Simulation summary

* zinc-blende InSb in F-43m, (110) face, 9.4 Å thin film: PBEsol calculated minimum direct energy gap 0.687 eV [experiment: bulk InSb (sphalerite, F-43m): band gap 0.18 eV (at Γ)]
* RbSbF6 in R-3, (11-20) face, 7.7 Å thin film: HSEsol calculated minimum direct energy gap 7.727 eV
* t-ZrO2, (100) face, 10.8 Å thin film: HSE06@PBE calculated minimum direct energy gap 5.435 eV [experiment: ZrO2 (tetragonal, P42/nmc): smallest direct gap 5.87 eV (film, nanostructure, 5 nm layers in Al2O3 nanolaminate, Al2O3 absorption subtracted, optical transmission and reflection)]
* Al2O3, (0001) slab, ~9 Å thick: HSE06@PBE calculated minimum direct energy gap 6.558 eV
* zinc-blende InP in F-43m: HSE06@PBE calculated minimum direct energy gap 1.377 eV [experiment: band gap 1.3 eV (p-type)]
* AlBN2, (11-20) slab, thickness ≈ 8 Å, indexed as {110} in the underlying cubic cell, As substituted for the outermost Al: PBEsol0 calculated minimum direct energy gap 4.569 eV
* YNbO4 in P21, (001) surface, 10.6 Å film: PBEsol (remark: doubtful) calculated minimum direct energy gap 2.680 eV [experiment: bulk YNbO4 (C2/c): band gap 4.1 eV (powder, absorption edge and luminescence excitation)]
* ordered In0.5Ga0.5N in Cm, (010) face, 8.4 Å thin film: PBEsol calculated minimum direct energy gap 0.794 eV [experiment: In0.5Ga0.5N (alloy, wurtzite, P63mc): band gap 1.75 eV (film, 295 K, optical absorption)]
* tetragonal WO3 in P4/ncc: HSE06@PBE calculated minimum direct energy gap 2.728 eV [experiment: WO3 (P21/c): smallest direct gap 3.5 eV (direct optical gap, photoelectrochemical)]
* ordered Sc0.5Al0.5N in P3m1, (11-20) face, 10.0 Å thin film: HSE06 calculated minimum direct energy gap 3.251 eV
* GaAlNP in P3m1, (11-20) surface, 5.2 Å film: r2SCAN calculated minimum direct energy gap 1.694 eV
* Na2ZnSnO4 in C2/m, (010) face, 7.9 Å thin film: PBEsol calculated minimum direct energy gap 0.796 eV
* beta-H2CdO2, two-dimensional crystal, N = 2 layers: HSE06@PBE calculated minimum direct energy gap 3.664 eV
* W4S3O5 in Cm, two-dimensional crystal, N = 2 layers: r2SCAN+rVV10 calculated minimum direct energy gap 1.439 eV
* Ge2Sb2S5 in P-3m1, two-dimensional crystal, number of layers: 1: rev-vdW-DF2 calculated minimum direct energy gap 0.751 eV
* wolframite InTaO4 in P2/c, (010) face, 11.6 Å thin film: r2SCAN+rVV10 calculated minimum direct energy gap 3.808 eV
* AlSb, (110) slab, ~9 Å thick: HSE06@PBE calculated minimum direct energy gap 1.896 eV
* CSi3 in P3m1, (11-20) surface, 6.8 Å film: PBE calculated minimum direct energy gap 0.575 eV
* GeSi2 in P3m1: PBE calculated minimum direct energy gap 1.224 eV
* MoTe4Br in P-1: LDA calculated minimum direct energy gap 0.631 eV
* MoSeTe in P-3m1, sheet, 2 layers: PBE+D3(BJ) calculated minimum direct energy gap 1.312 eV
* diamond-cubic Ge in Fd-3m, (111) surface, 13.3 Å film, hydrogen-capped: HSE06 calculated minimum direct energy gap 0.913 eV
* GaAlO3 in R3c, (11-20) face, 9.8 Å thin film: vdW-DF calculated minimum direct energy gap 2.330 eV [experiment: GaAlO3 (alloy, R-3c): band gap 6.45 eV (film, XPS energy-loss onset)]
* stishovite (SiO2) in P42/mnm, (110) surface, 8.9 Å film: LDA calculated minimum direct energy gap 3.639 eV [experiment: bulk SiO2 (P42/mnm): optical gap 8.75 eV (single crystal, 290 K, optical absorption threshold)]